Calculated properties

compound, symmetry, system, functional, remark, result, observed
Cr2O3, R-3c, -, vdW-DF2, -, calculated widest DOS gap near the Fermi level EF 1.745 eV; calculated energy separation between the highest filled and lowest empty states 1.745 eV, band gap = 3.3 eV (mostly optical)
MoNbB4, P6/mmm, "(11-20) surface plane, 9.2-Å-thick slab", GGA-PBE, doubtful: it includes the strain energy of another functional's geometry, surface formation energy 2.33 J m⁻², -
ordered Na0.5Li0.5Ga4, C2/m, -, r²SCAN+D4, -, D(E) averaged from about 0.4 eV below to about 0.4 eV above EF 0.189 states/eV per atom, -
NbS, P-3m1, "C_i[0] defect, 36 atoms per supercell", WC, -, D(E) averaged from about 0.4 eV below to about 0.4 eV above EF 0.582 states/eV per atom, -
Y2O3, Pccn, "(010) surface, 18.2 Å film", r2SCAN meta-GGA, -, avg. NN distance rNN 2.165 Å; geometric slab thickness excluding atomic radii 16.79 Å; separation of the closest pair of atoms 2.018 Å, -
SnSTe, -, sheet, PBE+D3(BJ), -, D(E) averaged from about 0.4 eV below to about 0.4 eV above EF 0.400 states/eV per atom, -
LN-type SnZnO3, -, "Al_Sn defect, 1 out of 8", GGA-PBE, "doubtful: the moment doesn't fit the electron count, so bands are partly filled on this k-mesh", total spin magnetic moment of the cell 0.899 μ_B; largest single-site spin moment (m_max) 0.076 μ_B, -
chalcopyrite ZnGeP2, I-42d, "(110) surface plane, 9.7-Å-thick slab", HSE06 hybrid DFT, -, calculated bandgap energy 1.41 eV, bulk ZnGeP2 (I-42d): band gap = 2.2 eV
AlIn2P3, P1, -, PET-OMAD-S (machine-learned potential), -, volume per atom 23.6 Å³ per atom, -
Zn3Mn, P4/mmm, -, GGA-PBE, -, a-axis length 3.896 Å; lattice parameter c 3.671 Å, -
WSnS3Se, P3m1, "Bi_Se defect, (0001)-oriented, in-plane biaxial strain of -1%, 1 of 4 sites doped", GGA-PBEsol, doubtful: it includes the strain energy of another functional's geometry, substitutional energy 2.09 eV, -
Sn2Ge2SSe3, Pm, "sheet, 2 layers", GLLB-SC, -, "calculated direct gap Eg,dir 1.485 eV", -
Ni2CoFe, Pmmm, -, EAM (force field), -, volume per atom 11.1 Å³ per atom, -
TiZrSeSO4, -, 2D slab, HSEsol, -, calculated bandgap energy 1.74 eV, -
MnPS3, -, "V_Mn[0] defect in a sheet, 30 atoms per supercell", HSE03, "not the ground state; doubtful: the step to a band edge, which was taken from another method's bands, may not hold here", EA 6.14 eV, -
NbBr4, C2/m, -, r²SCAN+D3(BJ)-ATM, -, volume per atom 29.3 Å³ per atom, "volume = 28.93 Å³/atom (298 K, diffraction)"
TiNiGeSi, Pmn21, -, MACE-MPA-0 (machine-learned potential), without LO-TO splitting, highest Γ-point phonon frequency 294 cm^-1, -
BiSbTe3, -, "Te_Sb[0] defect in a sheet, 20 atoms per supercell", r²SCAN+rVV10, doubtful, vacuum work function 4.62 eV, -
Ni5Pt2, R-3m, "Fe_Ni defect (site 1 of 3), with 20% iron", GGA-PBEsol, -, a-axis length 2.618 Å; lattice parameter c 43.13 Å; average of the 12 shortest interatomic distances from the doping site 2.584 Å; ΔV/V (per-atom volumes) 1.074 %, -
Li3Au, Fm-3m, "Pt_Au defect, 1 out of 8", WC, -, D(E) averaged from about 0.4 eV below to about 0.4 eV above EF 0.318 states/eV per atom, -
As2Se3, -, "V_As[0] defect (3-fold site) in a sheet, 30 atoms per supercell", DFT-LDA, doubtful, vacuum work function 5.42 eV, -
InSc2YN4, P4mm, "Zr_Sc defect (site 1 of 2), 1 out of 8", RPBE, doubtful, total spin magnetic moment of the cell 0.331 μ_B; largest single-site spin moment (m_max) 0.046 μ_B, -
ordered Sn0.25Si0.75O2, Pmmm, -, rigid-ion Morse (force field), -, volume per atom 9.2 Å³ per atom, -
CoNiSi4, P4/mmm, "Au substituting for Ni, 1 in 4", r2SCAN meta-GGA, -, substitutional energy 2.51 eV, -